Simulation summary

formula  symmetry  system  theory  remark  result  experiment
trigonal HfZrSe4  P-3m1, #164  biaxial ε_∥ = +1.5%, (0001) plane  PBE+D3(BJ)  -  volume per atom 24.9 Å^3/atom  -
orthorhombic CuSe2NbO7  Cmcm, #63  -  MACE-MPA-0+D3(BJ) (machine-learned potential)  without LO-TO splitting  highest phonon wavenumber at q = 0 (without LO–TO splitting) 853 1/cm  -
CaSrTi2O6  Fm-3m  -  r²SCAN  -  crystallographic density D_x 4.517 g/cm³; average nearest-neighbor distance 2.104 Å; a-axis length 7.773 Å; average nearest-neighbor distance at the 12-coordinate Ca site 2.748 Å  -
orthorhombic YScAl2N4  Pmm2, #25  -3% [100] uniaxial strain  LDA  -  theoretical lowest direct band-gap energy E_dir 0.711 eV  -
In  Im-3m  +1% uniaxial strain along [111]  BLYP  -  volume per atom 31.4 Å^3/atom  unstrained In (I4/mmm): volume 25.49 Å³/atom (diffraction)
trigonal GaAl2N3  P3m1, #156  (10-10) plane strained biaxially by +1.5%, remaining dimensions unchanged  HSE06@PBE  -  theoretical VBM–CBM gap 4.02 eV  GaAl2N3 (alloy, P63mc): band gap 4.87 eV (film, optical transmittance and reflectance)
In2SeS  R3m  -  optB88-vdW  without LO-TO splitting  highest phonon wavenumber at q = 0 (without LO–TO splitting) 258 1/cm  -
hexagonal thorium monosilicide (ThSi)  P63/mmc, #194  -3% [0001] uniaxial strain  PET-OMat-S (machine-learned potential)  -  ΔE vs. the undeformed cell 19.27 meV atom⁻¹; σ_uniaxial (tensile > 0) -6.580 GPa  -
orthorhombic KNaBiNbO6  Pmmm, #47  -  GGA-PBEsol  -  formation energy from the elements -1.82 eV per atom  -
monoclinic Hf5Zr3N8  Cm, #8  -2% [010] uniaxial strain  GGA-PBEsol  -  DOS near E_F (about ±0.4 eV) 0.298 states/eV per atom; σ_uniaxial (tensile > 0) -7.595 GPa  -
trigonal In4TeSe2S  P3m1, #156  -  PET-OMat-S+D3(BJ) (machine-learned potential)  -  lowest zone-center optical phonon frequency (negative if imaginary) 12.92 1/cm  -
wurtzite aluminum arsenide  P63mc, #186  biaxial ε_∥ = -1.5%, (0001) plane  LDA  -  lowest zone-center optical phonon frequency (negative if imaginary) 65.77 1/cm; average high-frequency dielectric constant 9.407  unstrained AlAs (F-43m): electronic permittivity 8.16